Simulation summary

formula  symmetry  functional  remark  bulk modulus [GPa]  measured
ordered Cs₀.₅Rb₀.₅H  P4/mmm  DFT (PBEsol)  -  15  -
rock-salt ScN  Fm-3m  DFT (PBEsol)  -  215  bulk modulus 221 GPa (powder, synchrotron XRD in a diamond anvil cell to 53.9 GPa)
In₆AsSb₅  P4̄m2  PET-OMat-S (machine-learned potential)  -  40  -
CsTlCl₂  P3̄m1  PET-MAD-S 1.6 (machine-learned potential)  -  17  -
NaGa₂  I4/mmm  MACE-MPA-0 (machine-learned potential)  doubtful: it relaxed to a cell whose proportions differ from the given one's by over 8%  26  -
Y₄PTe₃  Pm3̄m  optB88-vdW  -  70  -
Ga₅AlAs₅Sb  P3m1  PET-OMat-S (machine-learned potential)  -  56  -
MoCoSi  P6̄2m  MACE-MPA-0 (machine-learned potential)  -  262  -